Calculated properties

## Cd2TeSe (space group Cm), +3% uniaxial strain along [010]
DFT (r2SCAN) results
maximum first-shell Cd–neighbour separation r$_{max}$: 2.833 Å
⟨ε$_⊥$⟩: -1.118 %

## HfZr$_2$TiN$_4$ (space group Pmm2, orthorhombic)
SevenNet-l3i5 (machine-learned potential) results
K$_0$: 251 GPa

## Hf3TaFe8 (space group P3m1)
SCAN results
remark: doubtful: it includes the strain energy of another functional's geometry
formation energy per atom: -0.24 eV per atom

## MgCd$_2$Te$_3$ (space group P3m1, trigonal)
DFT (PBEsol) results
cell length a: 4.584 Å
lattice constant c: 22.38 Å
ρ: 5.153 g/cc
nearest-neighbor distance averaged over all atoms: 2.800 Å
distance from magnesium to the closest atom in its first coordination shell: 2.789 Å
maximum first-shell Mg–neighbour separation r$_{max}$: 2.790 Å

## HfWCN (space group P3m1, trigonal)
DFT (r2SCAN) results
V/N: 11.2 Å³/atom

## GaAlSb$_2$ (space group P$\bar{4}$m2, tetragonal)
DFT-LDA results
K$_0$: 56 GPa

## ZrSnS2Se2 (space group P3m1), +2% uniaxial strain along [1-100], other dimensions held
HSE06@PBE results
calculated band-gap energy: 1.29 eV

## Ag$_2$Y (space group Fd$\bar{3}$m, cubic), in the Li$_2$Y lattice
DFT (PBE) results
DOS within ~0.2 eV of E$_F$: 0.864 states/eV per atom
isotropic shear modulus μ (Hill approximation): 15.60 GPa
polycrystalline Young's modulus (Hill): 42.51 GPa
single-crystal elastic constant C11: 74.22 GPa
single-crystal elastic constant C12: 39.97 GPa
single-crystal elastic constant C44: 14.67 GPa

## TaSn4S10 (space group P-3m1), +1.6% uniaxial strain along [1-100]
DFT (r2SCAN) results
calculated band-gap energy: 0.00 eV

## TiCo$_2$Cu (space group P3m1, trigonal)
MACE-MPA-0 (machine-learned potential) results
V/N: 12.8 Å³/atom

## tetragonal PbTiO$_3$ (space group P4mm, tetragonal), +0.5% biaxial strain parallel to (001)
DFT (PBE) results
wavenumber of the lowest-lying optical phonon at the Brillouin zone centre (negative if imaginary): 94.74 cm⁻¹
average ε$_∞$: 6.175
static refractive index n(0) averaged over directions: 2.485
linear birefringence (e-ray index minus o-ray index): -0.071
measured: unstrained PbTiO3 (P4mm): electronic permittivity = 7 (300 K), refractive index = 2.668 (ceramic, at 633 nm, 300 K, ellipsometry)

## β-Si$_3$N$_4$ (space group P6$_3$/m, hexagonal)
DFT-LDA results
V/N: 10.2 Å³/atom
measured: volume = 10.39 Å³/atom (150 K, diffraction)